Simulation summary

- Zr$_2$HfSr$_3$O$_9$ (P4/mmm), with the lattice vectors of Sr$_3$HfTi$_2$O$_9$: GGA-PBEsol calculated E$_g$^dir 3.551 eV
- Cd$_4$S$_3$Se (P3m1), at 3 GPa: HSE06@PBE calculated E$_g$^dir 1.743 eV
- SnSi$_3$O$_8$ (R3m), with the lattice vectors of GeSi$_3$O$_8$: HSE06@PBE calculated E$_g$^dir 5.782 eV
- SnGeSi$_4$O$_{12}$ (C2), under biaxial strain of -1% in the (001) plane: HSE06@PBE calculated E$_g$^dir 5.561 eV
- AgH4GaO4 (P2/m), at 2 GPa: HSE06@PBE calculated E$_g$^dir 2.893 eV
- h-BN (P6$_3$/mmc): LDA calculated E$_g$^dir 3.370 eV; vs experiment: BN (hexagonal (layered), P63/mmc): smallest direct gap = 6.42 eV (film, 300 K, photocurrent excitation spectroscopy)
- Pb2ZrTiO6 (Imm2), +0.75% shear strain between [001] and [010]: HSE03 calculated E$_g$^dir 3.968 eV
- CuAgS (Cmcm), under biaxial strain of +2.25% in the (100) plane: mBJ calculated E$_g$^dir 0.349 eV; vs experiment: unstrained CuAgS (room-temperature orthorhombic (beta), Cmc21): band gap = 1.25 eV (powder, 300 K, diffuse reflectance)
- ZnCd$_2$MgO$_4$ (Pm), +5.4% shear deformation between [100] and [010]: HSE06@PBE calculated E$_g$^dir 2.019 eV
- GeSi$_4$C$_5$ (P3m1), under biaxial strain of +1% in the (0001) plane: HSE06@PBE calculated E$_g$^dir 3.780 eV
- HgSr$_2$H$_6$ (I4/mmm): LAK calculated E$_g$^dir 1.610 eV
- WMoSe4 (P-6m2): GW (G₀W₀@PBE) (remark: doubtful) calculated E$_g$^dir 1.673 eV; vs experiment: WMoSe4 (alloy, P63/mmc): smallest direct gap = 1.6 eV (80 K, reflectance)